Computed values

According to r²SCAN, ScAlIn2O6 [R3] (remark: doubtful: it includes the strain energy of another functional's geometry) has a formation energy of -2.68 eV per atom. According to SevenNet-0+D3(BJ) (machine-learned potential), ordered Sn₀.₅Si₀.₅O₂ [Pmmm] has a formation energy of -2.04 eV per atom. At the PET-OMAD-S (machine-learned potential) level, Pd4Te5Se3 [P3m1] shows a formation energy of -0.33 eV per atom. At the r2SCAN+D3(BJ) level, ZnScGaO₄ [Imma] shows a formation energy of -2.60 eV per atom. At the PBE level, SnSi₂Ge₃ [P3m1] shows a formation energy of 0.08 eV per atom. At the MS2 level, Tl2TiF6 [P-3m1] (remark: doubtful: it includes the strain energy of another functional's geometry) shows a formation energy of -2.63 eV per atom. According to PBE, Sn2Si4C3Ge3 [P3m1] has a formation energy of 0.47 eV per atom. At the PBE level, In2AlAs3 [Cmc21] shows a formation energy of -0.30 eV per atom. At the PBE+D3(BJ) level, MoSeTe [P3̄m1] shows a formation energy of -0.45 eV per atom. At the r²SCAN level, Pt₂CuAl₆ [P3̄m1] shows a formation energy of -0.72 eV per atom. According to PET-OMat-S (machine-learned potential), RuAg₂ [Fm3̄m] has a formation energy of 1.06 eV per atom. According to PET-OMat-S (machine-learned potential), ordered Hf₀.₇₅Zr₀.₂₅SSe [P3m1] (remark: doubtful: it includes the strain energy of another functional's geometry) has a formation energy of -1.44 eV per atom. According to WC, ordered Mg₀.₂₅Cd₀.₇₅O [Pm] has a formation energy of -1.46 eV per atom. According to r²SCAN, wurtzite lithium chloride (remark: doubtful: it includes the strain energy of another functional's geometry) has a formation energy of -2.06 eV per atom. In experiments on LiCl (Fm-3m), the formation enthalpy is -408.5 kJ/mol (compiled standard enthalpy). At the SevenNet-0 (machine-learned potential) level, Co3Pd [Pmm2] shows a formation energy of 0.07 eV per atom. At the PBEsol level, CSi3 [P3m1] shows a formation energy of 0.27 eV per atom. According to PET-OMat-S (machine-learned potential), LiNiCdIn [F4̄3m] has a formation energy of -0.22 eV per atom. According to MACE-MPA-0 (machine-learned potential), ordered Hf₀.₂₅Ti₀.₂₅Zr₀.₅O₂ [P1̄] has a formation energy of -3.44 eV per atom. According to PBE+D3(BJ), ZrSnSe4 [P2/m] has a formation energy of -0.80 eV per atom. At the r²SCAN level, ordered InAs₀.₇₅P₀.₂₅ [P4̄3m] shows a formation energy of -0.38 eV per atom. According to r²SCAN, Ga3PAs2 [Imm2] has a formation energy of -0.47 eV per atom. At the PET-MAD-S 1.6 (machine-learned potential) level, PdNb2S3Se3 [Cm] (remark: doubtful: it includes the strain energy of another functional's geometry) shows a formation energy of -0.90 eV per atom. At the r2SCAN+SOC level, ThPd₂H₂ [P6/mmm] (remark: doubtful: it includes the strain energy of another functional's geometry) shows a formation energy of -0.56 eV per atom. According to PBEsol, Ga₂ScInO₆ [R3] has a formation energy of -2.24 eV per atom. According to PBEsol, Cd4Mg2Zn2Se3Te5 [Pm] has a formation energy of -0.56 eV per atom. At the PBE level, TiSnSe₄ [Imma] shows a formation energy of -0.67 eV per atom. According to PET-MAD-S 1.6 (machine-learned potential), CdSb₄ [P2₁/c] has a formation energy of 0.02 eV per atom. According to PBE, an isolated sheet of VCrBr₆ (remark: doubtful: it includes the strain energy of another functional's geometry) has a formation energy of -0.95 eV per atom. At the r²SCAN level, ordered In₀.₆Al₀.₄P₀.₆As₀.₄ [Cm] shows a formation energy of -0.49 eV per atom. At the LDA level, ordered HgTe₀.₇₅Se₀.₂₅ [P4̄3m] shows a formation energy of -0.15 eV per atom. According to PBE, Sn₂Si₆Ge₃C₅ [Imm2] has a formation energy of 0.50 eV per atom. According to SevenNet-l3i5+D3(BJ) (machine-learned potential), an isolated sheet of rhombohedral bismuth selenide [R3̄m] (1 layer) has a formation energy of -0.34 eV per atom.